First-principles data

Crystal & Space group & Case & Functional & Result & experiment \\
\hline
Si & #12 & uniaxial strain ε = +2.4% along [100] & Tersoff (force field) & energy difference ΔE with respect to the unstrained lattice 3.920 meV/atom; stress along the uniaxial loading direction (positive for tension) 2.507 GPa & - \\
SnIn$_{2}$Ti$_{12}$Si & #187 & - & r²SCAN & E$_{form}$ -0.29 eV/atom & - \\
Ti$_{2}$ZrPb$_{3}$O$_{9}$ & #99 & under biaxial strain of -1% in the (001) plane & PBEsol & harmonic mean of the directional hole effective masses 0.486 m_0; energy difference ΔE with respect to the unstrained lattice 1.281 meV/atom; mean in-plane normal stress in the tension-positive convention -1.526 GPa & - \\
MoNbS$_{3}$Se & #156 & under biaxial strain of +2.4% in the (0001) plane & PBE+D3(BJ) & atomic volume 19.3 Å^3/atom & - \\
AlCo & #166 & under biaxial strain of -1% in the (0001) plane & LAK & magnetization M 0.74 Bohr magnetons per atom & - \\
Ge & P43212 & +2.4% uniaxial strain along [110] & PBE & lowest Γ-point phonon frequency excluding acoustic modes (imaginary reported as negative) 49.97 cm^-1 & - \\
Al$_{11}$W$_{2}$Ti$_{3}$ & #99 & uniaxial strain ε = -2.4% along [110] & r²SCAN & density of states within about 0.4 eV of the Fermi energy 0.342 states/eV per atom & - \\
hexagonal CdSe & - & - & PBE & atomic volume 29.6 Å^3/atom & volume = 28.05 Å³/atom (diffraction) \\
V2GeO4F2 & Pnma & +2% biaxial strain in the (100) plane, other dimensions held & HSE06 & magnetization M 0.44 Bohr magnetons per atom & - \\
NbNaOH$_{3}$ & #2 & at a pressure of 9 GPa & PBE & density of states within about 0.4 eV of the Fermi energy 0.224 states/eV per atom & - \\
Zn$_{6}$MgO$_{7}$ & #12 & uniaxial strain ε = +2.4% along [010] & PBEsol & energy difference ΔE with respect to the unstrained lattice 3.305 meV/atom; stress along the uniaxial loading direction (positive for tension) 4.619 GPa & - \\
ZrGeO$_{4}$ & #119 & - & r²SCAN & elastic stiffness constant C$_{13}$ 143.7 GPa; elastic stiffness constant C$_{33}$ 271.4 GPa; elastic stiffness constant C$_{44}$ 43.26 GPa; VRH Poisson's ratio 0.359; v$_{L}$ (polycrystal) 7.248 km s⁻¹; transverse wave speed c$_{T}$ in a polycrystalline solid 3.399 km s⁻¹ & - \\